Within hybrid DFT (HSE06), Ge4SiSn (space group P21, monoclinic) is found to have a calculated smallest direct gap of 0.550 eV.

ordered ZrSi0.5Ge0.5 (space group Pmmm, orthorhombic) was studied in DFT (r2SCAN), where its lowest zone-centre optic mode frequency (negative when imaginary) equals 92.27 cm^-1.

ferroelectric LiNbO3 (-3% [1-100] uniaxial strain, lateral dimensions fixed) was studied in r²SCAN+D3(BJ), where its calculated energy gap equals 4.00 eV. Measurements on unstrained LiNbO3 (R3c) find an optical gap of 3.78 eV (single crystal, indirect, non-reduced crystal, optical absorption).

AlO3Sc (space group R3c, rhombohedral) was studied in RPBE (remark: doubtful: it includes the strain energy of another functional's geometry), where its E_form equals -3.09 eV/atom.

GeSi3O8 (space group Pmmm) was studied in SevenNet-l3i5 (machine-learned potential) (remark: without LO-TO splitting), where its highest optical phonon frequency at Γ equals 901 cm^-1.

1T-PtSe2 (space group P-3m1) was studied in rev-vdW-DF2, where its bulk elastic modulus equals 60 GPa.

Within DFT (PBE), CaF2-type CoSi2 (-0.75% equibiaxial strain in (001)) is found to have a theoretical density of 4.995 g/cm^3, an average nearest-neighbor distance of 2.316 Å, a distance from silicon to the closest atom in its first coordination shell of 2.316 Å, a maximum first-shell bond length around silicon of 2.316 Å and a lattice strain perpendicular to the (001) planes of 1.016 %. Experiment gives unstrained CoSi2 (cubic, Fm-3m) a density of 4.9 g/cm³ (298 K).

Within PET-OMAD-S+D3(BJ) (machine-learned potential), Ga6In2Se7Te (space group P3m1, trigonal) is found to have a volume of 24.6 Å3/atom.

hexagonal Laves phase Al2Hf (+1.6% equibiaxial strain in (0001)) was studied in r²SCAN+rVV10, where its calculated energy gap equals 0.00 eV.

HfSe2Te2Zr (space group P2/m, monoclinic) (in the unit cell of HfPtSe2Te2) was studied in DFT (r2SCAN), where its calculated energy gap equals 0.00 eV.

Within DFT (r2SCAN), NiRu2Si6 (space group I4/mmm, tetragonal) (in the unit cell of Co2NiSi6) is found to have a DOS near EF (about ±0.2 eV) of 0.381 states/eV per atom.

Within DFT (PBEsol), Mg4O8PbSi (space group F-43m, cubic) is found to have a calculated smallest direct gap of 1.767 eV.

Within SevenNet-0 (machine-learned potential), tetragonal C2La (space group I4/mmm, tetragonal) (8 GPa) is found to have a volume of 15.9 Å3/atom. Measurements on C2La (I4/mmm) at ambient pressure find a volume of 16.95 Å³/atom (diffraction).

GaK2NaP2 (space group Ibam, orthorhombic) (+1.5% uniaxial deformation along [010]) was studied in DFT (PBE), where its volume equals 26.2 Å3/atom. In the lab, unstrained GaK2NaP2 (Ibam) shows a volume of 25.56 Å³/atom (diffraction).

distorted inverse spinel CuLiO4V (-1.5% equibiaxial strain in (010)) was studied in DFT-LDA (remark: doubtful: the cell isn't fully relaxed), where its magnetization M equals 0.00 μB per atom. As measured, unstrained CuLiO4V (Imma) has a saturation moment per atom of 0.1643 μB (single crystal, in a saturating field, along c, 1.3 K, pulsed-field magnetisation).

Within WC, an atomically thin sheet of BiS3Sb (in the unit cell of BiSbSe3) is found to have a lowest zone-centre optic mode frequency (negative when imaginary) of 50.05 cm^-1.

SiO2 (space group P6322) (+2.4% biaxial strain in the (10-10) plane) was studied in DFT-LDA, where its energy difference ΔE with respect to the unstrained lattice equals 9.291 meV/atom and its direction-averaged in-plane stress σip (positive for tension) equals 4.137 GPa.

antifluorite Rb2Se (space group Fm-3m) (at 4 GPa) was studied in DFT (r2SCAN), where its calculated smallest direct gap equals 3.069 eV.

Al3BGa2N6 (space group P31m, trigonal) (-2% equibiaxial strain in (0001)) was studied in HSE06@PBE, where its calculated energy gap equals 5.02 eV.

Within HSE06@PBE, Al2GaInSb4 (space group P-42m, tetragonal) is found to have a calculated energy gap of 0.75 eV.

Within rev-vdW-DF2, CaCu5-type Ni5Y (remark: doubtful: it includes the strain energy of another functional's geometry) is found to have an E_form of -0.34 eV/atom. Measurements on it find a formation enthalpy of -204.6 kJ/mol, or -0.3534 eV/atom (298 K, experimental value quoted from Pasturel et al.).

Within MACE-MPA-0 (machine-learned potential), ordered Ba0.25Sr0.75 (space group Fm-3m, cubic) is found to have a modulus of rigidity (Hill average) of 4.36 GPa, a VRH-averaged elastic modulus E of 11.57 GPa, an elastic constant C11 of 12.06 GPa, an elastic constant C12 of 10.61 GPa, an elastic constant C44 of 11.32 GPa and a Poisson's ratio (Hill) of 0.326.

ordered Sn0.25Si0.75 (space group R3m, rhombohedral) (-1.5% uniaxial deformation along [0001]) was studied in DFT (PBEsol) (remark: without LO-TO splitting), where its highest optical phonon frequency at Γ equals 475 cm^-1.

Within PET-OMAD-S (machine-learned potential), LaN2Y (space group P-1, triclinic) is found to have a total-energy difference E − E(ordered C2/m) of 14.70 meV/atom.